We ran mBEEF on HfTiOS [P63mc] and found that its formation energy is -1.78 eV/atom.
When WAl₂ [Cmcm] is calculated with r²SCAN, the formation energy is -0.14 eV/atom.
We ran GGA-PBEsol on Cu₂ZnSnSe₃Te [Cm] and found that its formation energy is -0.30 eV/atom.
We ran MACE-MPA-0 (machine-learned potential) on Zr₄CO [P2/m] and found that its formation energy is -1.25 eV/atom.
When LaPdGaSn [R3m] is calculated with GGA-PBEsol, the formation energy is -0.78 eV/atom.
We ran PET-OMat-S (machine-learned potential) on MoSiGe [P3₂12] and found that its formation energy is -0.23 eV/atom.
When ordered HgS₀.₇₅Te₀.₂₅ [Cm] is calculated with rVV10 (remark: doubtful: it includes the strain energy of another functional's geometry), the formation energy is -0.09 eV/atom.
We ran r2SCAN+rVV10 on Zr3Si [I4/mmm] (remark: doubtful: it includes the strain energy of another functional's geometry) and found that its formation energy is -0.35 eV/atom. Experiment gives Zr3Si (P42/n) a formation enthalpy of -52 kcal/mol (single crystal, 298.15 K).
We ran HSE on Mg₂YAs₂ [P3̄m1] and found that its formation energy is -1.01 eV/atom.
When Ca3PdAs4 [Immm] is calculated with r²SCAN, the formation energy is -1.03 eV/atom.
We ran SevenNet-l3i5 (machine-learned potential) on WMoIrCu [Pmmm] and found that its formation energy is 0.05 eV/atom.
We ran RPA@r2SCAN on tetragonal YC₂ [I4/mmm] (remark: doubtful: it includes the strain energy of another functional's geometry) and found that its formation energy is -0.37 eV/atom. When it is measured, the formation enthalpy is -90.9 kJ/mol (give or take 0.059, at 298 K, by Knudsen effusion mass spectrometry).
When Sc₂Co₄BCSi₂ [Amm2] is calculated with r²SCAN, the formation energy is -0.53 eV/atom.
We ran LDA on Ni2AuGa [Fm-3m] and found that its formation energy is -0.20 eV/atom.
We ran r2SCAN+D4 on ordered Na₃InAs₁.₅P₀.₅ [Cm] and found that its formation energy is -0.52 eV/atom.
When SiGeCl4 [Pmn21] is calculated with rVV10, the formation energy is -0.99 eV/atom.
When K₂YInO₄ [P2/m] is calculated with vdW-DF-cx, the formation energy is -2.32 eV/atom.
When VCr₃ [Immm] is calculated with RPA@r2SCAN, the formation energy is -0.04 eV/atom.
When ordered LiBa₀.₅Ca₀.₅As [P3̄m1] is calculated with RPA@r2SCAN, the formation energy is -1.17 eV/atom.
We ran rVV10 on PrHI₂ [P6₃/mmc] and found that its formation energy is -1.55 eV/atom.
When Ta₆W₄CuRh [I4/mmm] is calculated with r²SCAN, the formation energy is -0.11 eV/atom.
We ran WC on ordered In₀.₈Al₀.₂P [I4̄m2] (remark: doubtful: it includes the strain energy of another functional's geometry) and found that its formation energy is -0.27 eV/atom.
We ran r²SCAN on Sr2Cu3Ge [R-3m] and found that its formation energy is -0.08 eV/atom.
We ran optB88-vdW on Ru2IrAg [Pmmm] and found that its formation energy is 0.35 eV/atom.